Computed values

crystal & symmetry & system & experiment & method & remark & result \\
\hline
L12 VIr$_3$ & - & - & a = 3.812 Å (diffraction) & DFT (r2SCAN) & - & cell length a 3.816 Å; mass density 18.75 g/cc; mean NN distance 2.698 Å; average distance d$_{avg}$ from V to the 12 nearest atoms 2.698 Å \\
plutonium tribromide & Cmcm, no. 63 & - & - & OFR2 & - & net magnetic moment μ 1.25 μ_B/atom \\
Mg$_7$CuSi$_4$ & Cm, no. 8 & middle pair & - & DFT-LDA & - & DOS within ~0.4 eV of E$_F$ 0.294 states/eV per atom \\
(101)-oriented Mg$_4$HfAg$_5$ surface & P4/mmm, no. 123 & thickness t = 12.5 Å & - & BEEF-vdW & doubtful: it includes the strain energy of another functional's geometry & γ$_{surf}$ 1.11 J/m2 \\
RhPt$_2$Zn & - & slab model of the (100) surface, thickness ≈ 8 Å, indexed as {110} in the underlying tetragonal cell, Ni substituted for the outermost Pt & - & DFT (PBEsol) & - & DOS within ~0.2 eV of E$_F$ 1.222 states/eV per atom \\
(10$\bar{1}$0)-oriented Ca$_2$Pd$_6$Ge$_3$ surface & P$\bar{6}$2m, no. 189 & thickness t = 6.3 Å & - & PET-OMAD-S (machine-learned potential) & - & γ$_{surf}$ 1.06 J/m2 \\
Mg3Zn8Sn & P3m1 & neutral Zn vacancy (site 2 of 4), 36-atom cell, from the pure elements & - & vdW-DF2 & doubtful: it includes the strain energy of another functional's geometry & energy of formation -0.59 eV \\
HfZrTiTe6 & P3m1 & Y substituting for Hf, 1 in 4 & - & r²SCAN+D3(BJ) & - & cell length a 3.941 Å; unit-cell edge length c 19.91 Å; ⟨d⟩ from the doped site to its 6 NNs 2.978 Å; change in average atomic volume 1.231 % \\
MgAs$_4$ & P2$_1$/c, no. 14 & - & MgAs4 (P41212): volume 22.91 Å³/atom (diffraction) & DFT (PBEsol) & - & mean atomic volume 23.0 A^3/atom \\
RbTaSBr$_4$ & C2, no. 5 & neutral Br-site vacancy (2-fold site), periodic cell with 28 atoms & - & DFT (r2SCAN) & - & M$_{tot}$ per cell 1 Bohr magnetons; maximum site-projected spin moment 0.398 Bohr magnetons \\
Zr$_3$C$_2$O & C2/m, no. 12 & - & - & SevenNet-0 (machine-learned potential) & - & incompressibility 215 GPa \\
Cu4Al2InBS8 & C2 & - & - & PET-OMAD-S (machine-learned potential) & - & incompressibility 86 GPa \\
K$_3$CuC$_4$N$_4$ & R3c, no. 161 & neutral interstitial K, periodic cell with 48 atoms & - & hybrid DFT (HSE06) & - & calculated maximum gap around the Fermi energy 5.264 eV; calculated energy gap between occupied and unoccupied states 0.000 eV; M$_{tot}$ per cell 1 Bohr magnetons; maximum site-projected spin moment 0.039 Bohr magnetons \\
Na2MnTeO6 & R3 & F substituting for O (3-fold site), 1 in 24 & - & hybrid DFT (HSE06) & - & calculated maximum gap around the Fermi energy 2.967 eV; calculated energy gap between occupied and unoccupied states 2.967 eV; M$_{tot}$ per cell 13 Bohr magnetons; maximum site-projected spin moment 3.481 Bohr magnetons \\
Rh$_2$CuAl & P4/mmm, no. 123 & neutral antisite Cu on the Al sublattice, vs. pure elements, 32 atoms/cell & - & BEEF-vdW & doubtful: it includes the strain energy of another functional's geometry & energy of formation 2.54 eV \\
TaVB$_3$ & Cmcm, no. 63 & - & - & DFT (PBEsol) & - & DOS within ~0.4 eV of E$_F$ 0.322 states/eV per atom \\
(100)-oriented zinc(II) selenide surface & Pmmn, no. 59 & thickness t = 4.0 Å & ZnSe (phase not stated): ionisation energy 6.82 eV (photothreshold) & hybrid DFT (HSE06) & - & ionisation energy 6.70 eV \\
Sc$_6$Sn$_2$Si & P31m, no. 157 & Nb replacing Sc (12-fold site), site fraction 1/18 & - & HISS & - & DOS within ~0.4 eV of E$_F$ 0.724 states/eV per atom \\
In4GaAlSb6 & Pmm2 & Pb substituting for In (site 2 of 4), 1 in 8 & - & hybrid DFT (HSE06) & - & substitution energy E$_{sub}$ 0.29 eV \\
LaN$_2$ & I4/mmm, no. 139 & - & - & vdW-DF-cx & - & E$_{form}$ -1.25 eV/atom \\
Ru$_3$Co$_2$NiCu$_2$ & C222, no. 21 & Pt replacing Co (site 2 of 2), site fraction 1/8 & - & DFT (r2SCAN) & - & cell length a 5.206 Å; b 7.304 Å; unit-cell edge length c 5.194 Å; ⟨d⟩ from the doped site to its 12 NNs 2.644 Å; change in average atomic volume 1.247 % \\
(010)-oriented ordered Mg$_{0.5}$Cd$_{0.5}$S$_{0.75}$Se$_{0.25}$ surface & Cm, no. 8 & thickness t = 4.1 Å & - & DFT-LDA & doubtful: it includes the strain energy of another functional's geometry & γ$_{surf}$ 0.49 J/m2 \\
(11$\bar{2}$0)-oriented ordered MgSe$_{0.5}$Te$_{0.5}$ surface & P3m1, no. 156 & thickness t = 11.0 Å & - & DFT (PBEsol) & - & ionisation energy 5.87 eV \\
TiV2 & Fd-3m & Ta substituting for Ti, 1 in 8 & - & DFT (PBEsol) & - & substitution energy E$_{sub}$ -0.58 eV \\
AgHg$_2$BSe$_4$ & I$\bar{4}$, no. 82 & - & - & PET-OMat-S+D3(BJ) (machine-learned potential) & - & E$_{form}$ -0.09 eV/atom \\
Co$_2$Ag$_3$Cu & P3m1, no. 156 & - & - & DFT (PBEsol) & - & elastic tensor component C$_{13}$ 90.56 GPa; elastic tensor component C$_{33}$ 231.1 GPa; elastic tensor component C$_{44}$ 37.75 GPa; maximum site-projected spin moment 1.780 Bohr magnetons; Hill-averaged Poisson ratio 0.351; polycrystalline longitudinal sound velocity 4.636 km s⁻¹ \\
(110)-oriented Ti$_4$TaRu$_3$Al$_2$ surface & P4mm, no. 99 & thickness t = 4.3 Å & - & hybrid DFT (HSE06) & - & vacuum work function 4.26 eV \\
Te$_3$Se$_4$ & C2/m, no. 12 & - & - & rVV10 & - & DOS within ~0.4 eV of E$_F$ 0.271 states/eV per atom \\
PtAg$_2$Cu$_4$ & R3m, no. 160 & - & - & DFT (r2SCAN) & - & mean atomic volume 13.8 A^3/atom \\
(110)-oriented ordered PbS$_{0.5}$Se$_{0.5}$ surface & I4$_1$/amd, no. 141 & thickness t = 8.5 Å & - & TASK & - & CBM depth below vacuum 2.45 eV \\
(110)-oriented Fe$_5$CoPt$_4$ surface & Pmmm, no. 47 & thickness t = 8.6 Å & - & hybrid DFT (HSE06) & doubtful: it includes the strain energy of another functional's geometry & γ$_{surf}$ 1.77 J/m2 \\
Y$_6$CoCu$_5$ & C2/m, no. 12 & - & - & DFT (PBEsol) & - & DOS within ~0.4 eV of E$_F$ 0.711 states/eV per atom \\